PBE0@PBE gives ordered Ge$_{0.25}$Si$_{0.75}$ (Imm2, No. 44) (+0.5% biaxial strain in the (010) plane) a calculated electronic band gap of 1.48 eV.
GLLB-SC gives Sn2S3Se (Imm2) a calculated electronic band gap of 1.60 eV.
PBEsol gives silver ferrite (R$\bar{3}$m, No. 166) (+4.5% uniaxial strain along [1-100], other dimensions held) a calculated electronic band gap of 0.00 eV. Experiment gives unstrained AgFeO2 (3-layer polytype, R-3m) an optical gap of 1.82 eV (powder, diffuse reflectance).
r2SCAN gives Ca$_2$Sc$_2$CAs$_2$ (P$\bar{6}$m2, No. 187) a calculated electronic band gap of 0.18 eV.
HSE06@PBE gives 2H-gallium(II) sulfide a calculated electronic band gap of 2.23 eV. In experiments on GaS (P63/mmc), the band gap is 2.5 eV.
r2SCAN+SOC gives titania (Fm$\bar{3}$m, No. 225) (on the lattice of HfO2) a calculated electronic band gap of 1.34 eV. Experimentally, TiO2 (TiO2(B)) has a band gap of 3.0 eV (n-type).
WC gives barium hexafluorogermanate (R$\bar{3}$m, No. 166) (+2.4% biaxial strain in the (0001) plane) a calculated electronic band gap of 5.30 eV.
rSCAN gives beta-silicon carbide (+2% biaxial strain in the (111) plane) a calculated electronic band gap of 1.62 eV. When unstrained SiC (3C, zincblende, F-43m) is measured, the band gap is 2.4 eV (298 K).
RPBE predicts that FeCo$_2$NiB$_2$ (Cm, No. 8) has a calculated electronic band gap of 0.00 eV.
PBEsol predicts that a sheet of NbWS4 (+1% biaxial strain in its plane) has a calculated electronic band gap of 0.00 eV.
rev-vdW-DF2 gives GaB$_3$N$_3$As (Pmm2, No. 25) (at 2 GPa) a calculated electronic band gap of 0.78 eV.
HSE06@PBE gives Al2B4N5As (Amm2) a calculated electronic band gap of 1.41 eV.
WC predicts that stannite Cu$_2$ZnGeTe$_4$ (+2.4% biaxial strain in the (001) plane) has a calculated electronic band gap of 0.00 eV.
r2SCAN predicts that a sheet of BN has a calculated electronic band gap of 5.24 eV.
PBEsol gives Ba2YPaO6 (Fm-3m) (at 2.5 GPa) a calculated electronic band gap of 3.66 eV.
PBE gives V$_3$CrO$_8$ (C2/m, No. 12) (-1.5% biaxial strain in the (100) plane) a calculated electronic band gap of 0.00 eV.
PBE0 predicts that BaCaTi2O6 (Fm-3m) (-1.5% biaxial strain in the (111) plane) has a calculated electronic band gap of 3.99 eV.
PBE+D3(BJ) gives Sn4S6SeTe (P3m1) a calculated electronic band gap of 0.00 eV.
HSE06 predicts that CsMnBi (P4/nmm, No. 129) (on the lattice of RbMnBi) has a calculated electronic band gap of 1.23 eV.
WC gives KNi$_2$PBr (I4mm, No. 107) (at 3 GPa) a calculated electronic band gap of 0.00 eV.
AM05 gives W$_2$Al (P4$_2$/mnm, No. 136) a calculated electronic band gap of 0.00 eV.
HSE06 predicts that NaLaHf$_2$O$_6$ (Fm$\bar{3}$m, No. 225) has a calculated electronic band gap of 4.63 eV.
PW91 predicts that ordered Ga$_{0.75}$Al$_{0.25}$As (P$\bar{4}$m2, No. 115) (+2% biaxial strain in the (001) plane) has a calculated electronic band gap of 0.40 eV. Experiment gives Ga0.75Al0.25As (alloy, F-43m) a band gap of 1.81 eV (film, 300 K, direct, reflectivity).
LAK predicts that ordered Si$_{0.5}$Ge$_{0.5}$ (P3m1, No. 156) (+2.4% biaxial strain in the (0001) plane) has a calculated electronic band gap of 0.83 eV. Experiment gives Si0.5Ge0.5 (alloy, amorphous) an optical gap of 1.45 eV (film, hydrogenated a-Si,Ge:H, about 50 at.% Ge, glow discharge, Tauc plot).